η-TiNi3 (space group P63/mmc) by r²SCAN-L → cell volume per atom 11.6 Å³/atom [measured: volume = 11.67 Å³/atom (diffraction)]
fluorite-type SrCl2 (space group Fm-3m) by r²SCANh → static k value 7.2 [measured: static permittivity = 9.19 (298 K)]
cubic strontium fluoride by vdW-DF-cx → calculated bandgap 7.04 eV
mercury indium sulfide thiospinel by r²SCAN+D3 → formation energy -0.66 eV atom⁻¹
dwornikite (NiSO4·H2O) by B3LYP → cell volume per atom 10.0 Å³/atom [measured: volume = 9.53 Å³/atom (diffraction)]
CeRh3 (space group Pm-3m) by r²SCAN-L → formation energy -0.63 eV atom⁻¹
B20 FeGe (space group P213) by PBEsol → unit-cell parameter a 4.596 Å [measured: a = 4.7 Å (B20)]
tetragonal BaTiO3 (space group P4mm) by B3LYP → cell volume per atom 13.6 Å³/atom [measured: volume = 12.85 Å³/atom (diffraction)]
dolomite calcium magnesium carbonate (space group R-3, No. 148) by rev-vdW-DF2 → isotropic modulus of rigidity 46.4 GPa, E (polycrystalline average) 120 GPa, aggregate Poisson's ratio 0.289, C11 204 GPa, C12 68.2 GPa, C13 59.1 GPa [measured: shear modulus = 45 GPa (dolomite, isotropic polycrystal average), Young's modulus = 116.6 GPa (dolomite), Poisson's ratio = 0.293 (295 K, Voigt-Reuss-Hill average of measured elastic constants), C11 = 205 GPa (dolomite), C12 = 71 GPa (dolomite, 298 K), C13 = 57.4 GPa (dolomite, 298 K)]
NaAlGe (space group P4/nmm, No. 129) by rVV10 → v_L 4.51 km/s, shear-wave speed 2.53 km/s, Debye temperature T_D 299 K
Tl6SI4 (space group P4/mnc, No. 128) by B3LYP (remark: it relaxed far from the starting structure) → unit-cell parameter a 10.041 Å, cell length c 10.283 Å [measured: a = 9.176, c = 9.588 Å (293 K, diffraction)]
zinc gallate spinel by r²SCAN+D3 (remark: without LO-TO splitting) → highest Γ-point phonon frequency 717 cm^-1 [measured: highest zone-centre phonon = 714 cm⁻¹ (Raman)]